crystal & space group & system & functional & remark & result & expt. \\
\hline
tetragonal Ga₄Zn₃AgY₂ & P4̄m2 & zinc-site cadmium (4-fold site), 1 out of 12 & PET-OMAD-S (machine-learned potential) & - & substitution energy 0.23 eV & - \\
tetragonal CoSrSi(100) surface & P4/nmm & film thickness 7.7 Å & mBEEF & - & work function 3.33 eV & - \\
NbTeBr3 & P2/c & neutral Nb vacancy, 40-atom cell & r²SCAN+D3(BJ) & - & mean outward shift of the defect site's first shell of neighbours -0.022 Å; largest shift of a host atom 0.923 Å & - \\
tetragonal Mn₂VNb(110) surface & P4/mmm & film thickness 4.1 Å & r2SCAN meta-GGA & doubtful & magnetic moment 0.61 μB per atom & - \\
Ti3Au5 & P4/mmm & (110) surface, 7.2 Å film & HSE06 hybrid DFT & doubtful & work function 4.38 eV & - \\
orthorhombic In₄CuLiAsPS₄ & Pmn2₁ & - & HSE06 hybrid DFT & - & calculated band gap 1.21 eV & - \\
GaAl2PSb2 & P1 & Ge substituting for Sb (site 2 of 4), 1 in 8 & PBEsol+D3 & doubtful: it includes the strain energy of another functional's geometry & substitution energy 0.55 eV & - \\
cubic RhSbS & P2₁3 & - & revTPSS & - & calculated widest gap near the Fermi level 0.933 eV; calculated gap between filled and empty levels 0.933 eV & - \\
monoclinic Au₄Ta & C2/m & tantalum-site vanadium, 1 out of 6 & DFT (PBEsol) & - & lattice constant a 9.050 Å; lattice constant b 4.113 Å; lattice constant c 6.398 Å; mean distance from the doped site to its 12 nearest neighbours 2.865 Å; change in volume per atom -0.483 % & - \\
orthorhombic Mn₂CuCrO₄F₄ & Immm & - & r²SCAN+rVV10 & - & mean distance from Cr to its 4 nearest neighbours 1.917 Å & - \\
orthorhombic RhTi₇(100) surface & Immm & film thickness 7.7 Å & DFT (PBEsol) & - & surface energy 2.15 J/m² & - \\
rhombohedral GaTiF₆ & R3̄ & titanium-site cobalt, 1 out of 4 & HSE06 hybrid DFT & - & density of states within about 0.4 eV of the Fermi level 0.131 states/eV per atom; spin polarisation near the Fermi level 100 %; net spin moment of the cell 5 μB; largest spin moment on one atom 2.756 μB & - \\
tetragonal Ga₇CuBa₂ & P4mm & neutral gallium vacancy (site 3 of 5), 30-atom host supercell, chemical potentials taken from the elemental phases & DFT (PBEsol) & doubtful & formation energy 1.49 eV & - \\
tetragonal Ru₂Ca₂O₇ & I4₁/amd & ruthenium-site arsenic, 1 out of 8 & DFT (PBEsol) & - & substitution energy -0.72 eV & - \\
wurtzite-stannite CdCu₂GeS₄ & Pmn2₁ & cadmium-site mercury, 12.5% Hg-doped & DD-r²SCANH+SOC & doubtful: differences from other cells or methods may come from unequal k-meshes, smearings or other settings & calculated widest gap near the Fermi level 1.710 eV; calculated gap between filled and empty levels 1.710 eV & undoped CdCu2GeS4 (orthorhombic wurtzite-like, Pmn21): band gap = 2.05 eV (quoted from earlier experiment) \\
half-Heusler RhTiSb & - & - & r2SCAN meta-GGA & - & electron effective mass 0.65 electron masses & - \\
trigonal CoCs₂S₂F & P3̄m1 & - & GW (G₀W₀@r²SCAN) & - & calculated widest gap near the Fermi level 1.723 eV; calculated gap between filled and empty levels 1.723 eV & - \\
Bi2InS4Cl & C2/m & (010) surface, 9.7 Å film & mBEEF & doubtful: it includes the strain energy of another functional's geometry & surface energy 0.39 J/m² & - \\
monoclinic ZnLiNaO₂(100) surface & C2/m & film thickness 5.3 Å & HSE06 hybrid DFT & - & mean distance to the nearest neighbour 1.970 Å; distance between the film's outermost nuclei 3.851 Å; shortest distance between two atoms 1.903 Å & - \\
La2PdZn & P21/m & Al substituting for Zn, 1 in 8 & DFT (PBEsol) & - & substitution energy 0.01 eV & - \\
moganite (SiO2) & C2/c & Li substituting for Si (site 2 of 2), 1 in 18 & r²SCAN+D4 & - & substitution energy 11.20 eV & - \\
trigonal GaIn₂P₂As & P3̄m1 & arsenic-site tin, 1 out of 4 & PET-OMat-S (machine-learned potential) & - & substitution energy 0.19 eV & - \\
rhombohedral ScYSb₂ & R3̄m & antimony-site tin, 1 out of 14 & r2SCAN meta-GGA & - & lattice constant a 4.278 Å; lattice constant c 20.94 Å; mean distance from the doped site to its 6 nearest neighbours 3.017 Å; change in volume per atom 0.084 % & - \\
K2AuAgO4 & Amm2 & (010) surface, 8.6 Å film & r²SCAN+D3(BJ)-ATM & - & ionization energy 3.98 eV & - \\